First-principles data

We ran MACE-MPA-0 (machine-learned potential) on CdZnTe2 (P3m1) and found that its volume per atom is 33.2 Å³/atom. When CdI2-type iron(II) iodide (-4.5% biaxial (0001) strain at constant perpendicular cell length) is calculated with DFT-LDA, the electronic density of states near the Fermi level (within about 0.4 eV) is 1.194 states/eV per atom and the largest atomic spin magnetic moment is 3.189 Bohr magnetons. Experiment gives unstrained FeI2 (P-3m1) an ordered moment of 3.7 μB (for Fe). When Pb3Se2Te (P-3m1) ((0001) biaxial strain, ε = -1.5%) is calculated with GGA-PBEsol, the a-axis lattice constant is 4.324 Å, the cell length c is 10.94 Å, the ρ is 8.504 g/cc, the mean distance to the closest neighbouring atom is 3.069 Å, the d_min(Se–first shell) is 3.045 Å and the distance from Se to its farthest first-shell neighbor is 3.049 Å. We ran revPBE on Gd3AlB (Pm-3m) and found that its electronic density of states near the Fermi level (within about 0.2 eV) is 0.993 states/eV per atom, its near-EF spin polarization is -63.10 % and its largest atomic spin magnetic moment is 7.265 Bohr magnetons. We ran SevenNet-l3i5+D3(BJ) (machine-learned potential) on SnSSe (C2/m) and found that its configurational energy relative to the ordered Cm structure containing 50% unlike pairs is -5.584 meV atom⁻¹. We ran GGA-PBEsol on HfNbP2 (P-6m2) (+1.5% uniaxial strain parallel to [1-100]) and found that its volume per atom is 16.8 Å³/atom. When MAX-phase Ti2CGe (+3% axial strain along [0001] at fixed cross-section) is calculated with r²SCAN (remark: doubtful), the electronic density of states near the Fermi level (within about 0.2 eV) is 0.407 states/eV per atom. We ran GGA-PBEsol on Co3Pd (Imm2) and found that its distance from Pd to its farthest first-shell neighbor is 2.568 Å. When BaSb2Fe2O7 (R32) is calculated with PBE+U, the volume per atom is 19.2 Å³/atom. When LaScBiAlO6 (R3) is calculated with GGA-PBE, the calculated min. direct gap is 2.624 eV. When Pt2Pd3Ge2Sn3 (P3m1) (at 4 GPa) is calculated with GGA-PBEsol, the calculated E_gap is 0.00 eV. When Zn2SSe (P3m1) is calculated with Stillinger-Weber (force field), the volume per atom is 21.4 Å³/atom. We ran GGA-PBEsol on ZrTiN2O (Cm) and found that its d_min(N–first shell) is 1.931 Å and its distance from N to its farthest first-shell neighbor is 2.311 Å. When Au3Pb (Pmmn) is calculated with r²SCAN, the electronic density of states near the Fermi level (within about 0.2 eV) is 0.284 states/eV per atom. When 3R-molybdenum disulfide ((0001) biaxial strain, ε = +2.25%) is calculated with DFT-LDA, the calculated min. direct gap is 1.567 eV. We ran DFT-LDA on CuCdS2 (P-4m2) (at 4 GPa) and found that its electronic density of states near the Fermi level (within about 0.2 eV) is 0.717 states/eV per atom and its ⟨vF⟩ is 3.236 10⁵ m/s. When GaScO3 (R3c) is calculated with AM05, the formation energy is -2.72 eV per atom. When Li2SrTa2O7 (I4/mmm) (on the lattice of Li2CaTa2O7) is calculated with LAK, the harmonic average of the effective mass of holes over crystal directions is 1.538 m0. We ran GGA-PBE on zinc blende indium nitride ((111) biaxial strain, ε = +1%) (remark: without LO-TO splitting) and found that its highest-frequency Γ mode without LO–TO splitting is 430 cm⁻¹. In the lab, InN (F-43m) shows a highest zone-centre phonon of 457 cm⁻¹ (film, Raman scattering). We ran DFT-LDA on 2H-MoTe2 (P63/mmc) (+3% biaxial strain in the (0001) plane) and found that its lowest optical-branch frequency at the BZ center (negative for an imaginary mode) is 25.07 cm⁻¹. When Sr2SnZrO6 (P4/mmm) is calculated with DFT-LDA, the volume per atom is 13.5 Å³/atom. We ran GGA-PBE on BiAlSb2 (P-4m2) and found that its lowest optical-branch frequency at the BZ center (negative for an imaginary mode) is 39.03 cm⁻¹. When Pb2HfSnO6 (P4/mmm) (at 5 GPa) is calculated with GGA-PBEsol, the electron effective mass m* is 0.27 m0. We ran DFT-LDA on W2Ta2SeTe7 (Pm) and found that its calculated E_gap is 0.00 eV. When Ga2AsSb (Pmm2) (on the lattice of Al2AsSb) is calculated with GGA-PBEsol, the electronic density of states near the Fermi level (within about 0.2 eV) is 0.373 states/eV per atom. When MnFe2Ni3 (Pmma) is calculated with GGA-PBE, the formation energy is -0.03 eV per atom. When silicon carbide (P63/mmc) (+2% axial strain along [11-20] at fixed cross-section) is calculated with non-SCC DFTB (tight binding) (remark: without LO-TO splitting), the highest-frequency Γ mode without LO–TO splitting is 1070 cm⁻¹. As measured, unstrained SiC (3-layer polytype, F-43m) has a highest zone-centre phonon of 795 cm⁻¹ (Raman). We ran AM05 on ScSnSe2I (I-4m2) and found that its calculated min. direct gap is 0.563 eV. When a sheet of WMoS4 (on the lattice of WMoSe4) is calculated with PBE0@PBE, the CBM depth below vacuum is 4.14 eV. We ran DFT-LDA on a nanosheet of GeBiSbSe4 (isotropic in-plane strain of +2.4%) (remark: doubtful) and found that its work function φ is 5.95 eV. When WMoS3Te (P3m1) (sheared by +1.5% between the [1-100] and [0001] axes) is calculated with PBE0@PBE, the calculated min. direct gap is 2.471 eV. When Lu2TaNbO8 (P2) is calculated with MACE-MPA-0 (machine-learned potential), the volume per atom is 12.1 Å³/atom.